Calculated properties

B3 AlSb, -1.6% uniaxial strain along [110] by PET-MAD-S 1.6 (machine-learned potential) → V/N 29.3 A^3/atom; vs expt.: unstrained AlSb (F-43m): volume 28.86 Å³/atom (diffraction)
CdHg2STe2 [P3m1] by DFT-LDA → formation energy -0.24 eV/atom
orthorhombic Sr2Si [Pnma], +0.75% biaxial strain in the (010) plane by GGA-PBE → V/N 33.9 A^3/atom; vs expt.: unstrained Sr2Si (Pnma): volume 33.35 Å³/atom (diffraction)
Si2CGe [P-4m2] by PW91 (remark: doubtful: it includes the strain energy of another functional's geometry) → formation energy 0.30 eV/atom
D03-ordered Fe3Al, at 5 GPa by DFT-LDA → DOS near E_F (about ±0.2 eV) 0.975 states/eV per atom, ⟨v_F⟩ 2.170 10⁵ m/s, spin polarisation near the Fermi level -16.16 %, maximum site-projected spin moment 2.259 μ_B; vs expt.: Fe3Al (Fm-3m) at ambient pressure: ordered moment 2.2 μB (for Fe, Fe_I site with eight Fe neighbours, ordered compound)
MoO2 [Fm-3m] by r²SCAN+D3(BJ) → maximum site-projected spin moment 1.824 μ_B, E − E(Fd-3m) -351.2 meV per atom
GeBi2Se2Te2 [I-4m2] by HSE (remark: doubtful: the step to a band edge, which was taken from another method's bands, may not hold here) → calculated bandgap 0.00 eV
Sr2TiRuO6 [P4/mmm], -2.25% biaxial strain in the (001) plane by RPBE (remark: doubtful) → maximum site-projected spin moment 0.061 μ_B